Computed values

compound, symmetry, case, method, volume [Å³/atom], lab value
orthorhombic NaLi2F3, Immm, under 1.5 GPa, SevenNet-l3i5 (machine-learned potential), 10, -
rhombohedral PbSiCSn, R3m, under 1.5 GPa, rev-vdW-DF2, 20, -
rhombohedral Hf2Zr2C3As, R-3m, -, optB88-vdW, 15, -
monoclinic Hf5Nb3N8, P2/m, -, DFT-PBE, 11, -
hexagonal TaP, P-6m2, -, r2SCAN+SOC, 16, -
MgZn3O4, P3m1, -1% biaxial strain in the (11-20) plane, DFT-PBEsol, 12, -
orthorhombic SnSi2O6, C222, under biaxial strain of -0.8% in the (001) plane, rigid-ion Morse (force field), 17, -
V, Im-3m, -, DFT-PBE, 13, volume 13.86 Å³/atom (diffraction)
monoclinic CoNi3Ge2Si2, Pm, -, PET-OMat-S (machine-learned potential), 13, -
cubic BaSrZrPbO6, F-43m, -, MACE-MPA-0 (machine-learned potential), 16, -
tetragonal CuGa5Se8, P-42m, -, DFT (LDA), 23, -
trigonal Ge2SbGaTe5, P3m1, "ordering with P3m1 symmetry, 20% of pairs unlike", rVV10, 30, -
trigonal ordered Sn0.5Si0.5C, P3m1, uniaxially strained by -3% along [0001], DFT-PBEsol, 13, -
cubic ordered Mg0.75Cd0.25O, Pm-3m, -, SevenNet-0 (machine-learned potential), 11, -
monoclinic Al3PAsSb, Cm, under biaxial strain of +1.5% in the (001) plane, DFT-PBEsol, 24, -
bcc Ti, -, -, AM05, 17, "volume 17.68 Å³/atom (298 K, diffraction)"
rhombohedral LaFeSe3, R3m, -, DFT-PBE, 24, -
beta-Si3N4, P63/m, -1% uniaxial strain along [0001], GFN1-xTB (tight binding), 11, "unstrained Si3N4 (P63/m): volume 10.39 Å³/atom (200 K, diffraction)"
α-Ge, -, -, MS2, 23, "volume 22.64 Å³/atom (298 K, diffraction)"
trigonal SnPtS2Se2, P3m1, -, rVV10, 23, -
TaSbO5, I4mm, at 5 GPa, DFT-PBE, 18, -
hexagonal AlI3O9, P63, -, DFT-r2SCAN, 14, -
3C-SiC, -, under biaxial strain of +2% in the (001) plane, MS2, 11, unstrained SiC (F-43m): volume 10.35 Å³/atom (diffraction)
orthorhombic Ga3N2P, Imm2, -, DFT (LDA), 14, -
ScGa2AlO6, R3, -, MACE-MPA-0+D3(BJ) (machine-learned potential), 10, -
Ca3Hf3Cd2C2, P-4m2, +1.5% biaxial strain in the (001) plane, CHGNet 0.3.0 (machine-learned potential), 22, -
rhombohedral ordered In0.5Ga1.5O3, R3, uniaxially strained by -1.2% along [0001], PET-OMAD-S (machine-learned potential), 10, -
monoclinic KCuH2O2, C2, under 2.5 GPa, DFT-PBEsol, 12, -
tetragonal Pb2HfTiO6, P4/mmm, under 3 GPa, DFT-PBEsol, 13, -
triclinic PdPtSe4O10, P-1, uniaxially strained by +2.4% along [001], rVV10, 15, -
trigonal Cd4Pb2S3Se3, P3m1, -, PET-OMat-S (machine-learned potential), 31, -
orthorhombic Cu2O, Cmcm, -, DFT-r2SCAN, 13, Cu2O (Pn-3m): volume 12.96 Å³/atom (diffraction)